[HSE06@PBE] GeSiN2O in Cc: calculated band gap = 5.4 eV
[r2SCAN] ordered Sn0.25Si0.25Ge0.5 in P-4m2, no. 115: lowest optical phonon at the zone centre (negative if imaginary) = 74.90 cm⁻¹
[PBEsol] RhCd2 in P4/mmm, -0.8% biaxial strain in the (001) plane: volume = 20 Å³ per atom
[PBE] L12 LaPd3 in Pm-3m: density of states within about 0.2 eV of the Fermi level = 0.247 states/eV per atom, mean Fermi velocity = 7.408 10⁵ m/s, shear modulus (Hill average) = 46.04 GPa, Young's modulus (Hill average) = 121.1 GPa, elastic constant C11 = 165.8 GPa, elastic constant C12 = 80.97 GPa
[PET-MAD-S 1.6 (machine-learned potential)] Ca2Li2SbAs in Pmm2, no. 25: volume = 23 Å³ per atom
[r2SCAN] InCsO2 in P63/mmc, no. 194, under 8 GPa pressure: hole mass (harmonic mean over directions) = 1.081 m_e
[WC] ordered Cd0.5Zn0.5Se in P3m1, no. 156, biaxial ε∥ = +1%, (0001) plane: energy relative to the unstrained cell = 1.511 meV/atom, mean in-plane stress, positive in tension = 0.920 GPa
[PBE] PbSi5C3Ge3 in Pm, no. 6 (remark: doubtful: it includes the strain energy of another functional's geometry): energy of formation = 0.2 eV per atom
[PET-OMAD-S (machine-learned potential)] PbSiGe2 in R3m, no. 160 (remark: without LO-TO splitting): top optical phonon = 353 cm⁻¹
[PBEsol] AlGa2P3 in P3m1, no. 156, (0001) plane strained biaxially by +2.4%, remaining dimensions unchanged: lowest optical phonon at the zone centre (negative if imaginary) = 51.54 cm⁻¹
[GW (G0W0@PBE)] GeSi3O8 in C2: calculated smallest direct gap = 8.083 eV
[PBE] Co6Nb7B2C6 in P6/m, no. 175: largest spin moment on one atom = 0.340 μB
[PET-OMAD-S (machine-learned potential)] W2Si3C5 in I-4m2: bulk modulus = 229 GPa
[MACE-MPA-0 (machine-learned potential)] TiTaPb2O6 in Fm-3m, no. 225: longitudinal speed of sound in a polycrystal = 5.129 km/s, transverse speed of sound in a polycrystal = 2.642 km/s, elastic Debye temperature = 372.1 K
[PBE+rVV10L] V3TiO6 in R3, no. 146: net moment = 0.1 μB per atom
[LDA] Y2Sc4InN7 in Cm, -2.25% uniaxial strain along [100]: lattice constant a = 13.82 Å, lattice constant b = 3.261 Å, lattice constant c = 7.942 Å, density = 5.700 g/cm³, mean distance to the nearest neighbour = 2.207 Å, shortest distance from Sc to its first shell of neighbours = 2.157 Å
[PBE+D3(BJ)] GaInSe3 in R-3, no. 148: energy of formation = -0.4 eV per atom
[PBE] TiHfPb2O6 in P4mm, no. 99, initial space group P4mm (remark: without LO-TO splitting): top optical phonon = 747 cm⁻¹
[HSE06@PBE] Bi2CdSb2Te7 in P3m1, no. 156, at the lattice parameters of PbBi2Sb2Te7: calculated smallest direct gap = 0.537 eV
[LAK] Pd2PtIrSi4 in Pm, no. 6: volume = 15 Å³ per atom
[PBEsol] GaAsP2Se6 in P21, no. 4, biaxial ε∥ = -2%, (100) plane: lattice constant a = 6.657 Å, lattice constant b = 7.275 Å, lattice constant c = 9.501 Å, density = 4.913 g/cm³, mean distance to the nearest neighbour = 2.302 Å, shortest distance from Se to its first shell of neighbours = 2.153 Å
[PBE] Ge2Sb2Se2Te3 in Cm, +4.5% biaxial strain in the (001) plane: longest distance from Ge to its first shell of neighbours = 3.881 Å, strain normal to the (001) plane = -0.492 %
[PBE] PbFCl in P63/mmc, +1% uniaxial strain along [0001], other dimensions held: mean electron mass = 0.60 electron masses
[r2SCAN] L12 Ir3Sc, at the lattice parameters of ScPt3 (remark: without LO-TO splitting): top optical phonon = 236 cm⁻¹
[PBE] ReTi in Cmmm, no. 65: volume = 15 Å³ per atom [observed: ReTi (Pm-3m): volume 14.95 Å³/atom (diffraction)]
[PBEsol] Cs2ZrF6 in P-3m1: volume = 19 Å³ per atom [observed: volume 19.81 Å³/atom (diffraction)]
[rigid-ion Morse (force field)] TiMgO3 in R3m, no. 160: volume = 11 Å³ per atom [observed: TiMgO3 (R-3): volume 10.26 Å³/atom (diffraction)]
[LDA] ordered InSe0.5S0.5 in R3m, no. 160 (remark: without LO-TO splitting): top optical phonon = 271 cm⁻¹
[PET-OMat-S (machine-learned potential)] PbSi5Ge6 in P3m1, no. 156: shear modulus (Hill average) = 33.40 GPa, Young's modulus (Hill average) = 84.90 GPa, elastic constant C11 = 112.8 GPa, elastic constant C12 = 28.86 GPa, elastic constant C13 = 43.92 GPa, elastic constant C33 = 97.57 GPa
[PBEsol] ordered Cd0.8Mg0.2Te in R3m, no. 160: energy of formation = -0.5 eV per atom
[r2SCAN] GeTe in P63mc, no. 186 (remark: doubtful: it includes the strain energy of another functional's geometry): energy relative to the rocksalt structure = 129.1 meV/atom
[HSE03] Sn2SiGeO8 in Imm2: calculated band gap = 3.4 eV